Calculated properties

| crystal | symmetry | case | theory | remark | result | measured |
|---|---|---|---|---|---|---|
| orthorhombic BaSi2 | Pnma | Ga substituting for Si (site 1 of 3), 1 in 16 | PBE | doubtful: the moment doesn't fit the electron count, so bands are partly filled on this k-mesh | total magnetic moment per cell 0.667 Bohr magnetons; largest atomic spin magnetic moment 0.047 Bohr magnetons | - |
| MoSSe | P-1 | Sn substituting for Mo (site 1 of 2), 1 in 8 | PBE0 | doubtful | computed largest spacing between adjacent energy levels near the Fermi level 0.993 eV; total magnetic moment per cell 2 Bohr magnetons; largest atomic spin magnetic moment 0.447 Bohr magnetons | MoSSe (P3m1): band gap = 1.96 eV (film, 1 layer, 13 K, scanning tunnelling spectroscopy) |